Calculated properties

## Hf₃Ti₂NbN₆ [Cm, No. 8]
isotropic Eliashberg theory in r2SCAN results
superconducting Tc within the isotropic approximation to Eliashberg theory: 11.1 K

## Nb₄MoSiP₂ [I4/mcm, No. 140], spin-orbit: if heavy
isotropic Eliashberg theory in r2SCAN results
superconducting Tc within the isotropic approximation to Eliashberg theory: 1.4 K

## Er₄Pt₃Ga [Pmm2, No. 25]
isotropic Eliashberg theory in r2SCAN results
superconducting Tc within the isotropic approximation to Eliashberg theory: 0.3 K

## TiAl₉ [Cmmm, No. 65], spin-orbit: if heavy
isotropic Eliashberg theory in r2SCAN results
superconducting Tc within the isotropic approximation to Eliashberg theory: 0.1 K

## V₅B₆ [Cmmm, No. 65]
isotropic Eliashberg theory in r2SCAN results
superconducting Tc within the isotropic approximation to Eliashberg theory: 0.0 K

## ScZrN₂ [R3̄m, No. 166]
isotropic Eliashberg theory in r2SCAN results
superconducting Tc within the isotropic approximation to Eliashberg theory: 3.2 K

## beta-SrSi₂, spin-orbit: if heavy
isotropic Eliashberg theory in r2SCAN results
superconducting Tc within the isotropic approximation to Eliashberg theory: 0.3 K
lab value: superconducting temperature = 3.1 K

## CaAl₃ [P6₃/mmc, No. 194], spin-orbit: if heavy
isotropic Eliashberg theory in r2SCAN results
superconducting Tc within the isotropic approximation to Eliashberg theory: 1.8 K

## Nb₂V₂C₃ [C2/m, No. 12]
isotropic Eliashberg theory in r2SCAN results
superconducting Tc within the isotropic approximation to Eliashberg theory: 1.1 K

## PbTb₅Te₅ [C2/m, No. 12]
isotropic Eliashberg theory in r2SCAN results
superconducting Tc within the isotropic approximation to Eliashberg theory: 0.0 K

## HfZrN₂ [P4/mmm, No. 123], spin-orbit: if heavy
Eliashberg theory (on r2SCAN's linear response, with PBEsol's spin-orbit correction) results
superconducting Tc within the isotropic approximation to Eliashberg theory: 13.1 K
Tc (anisotropic Eliashberg, r2SCAN, any SOC correction included): 13.8 K
dimensionless e-ph coupling constant: 0.88
Allen-Dynes logarithmic average frequency ωln (r2SCAN, any SOC correction included): 26.0 meV
r2SCAN electronic specific heat coefficient γ, including any spin-orbit correction: 5.52 mJ/(mol K²)
London magnetic penetration depth of the defect-free crystal (r2SCAN plus any SOC correction): 30 nm

## BaCaSi4 [I-4m2], spin-orbit: if heavy
isotropic Eliashberg theory in r2SCAN results
superconducting Tc within the isotropic approximation to Eliashberg theory: 0.7 K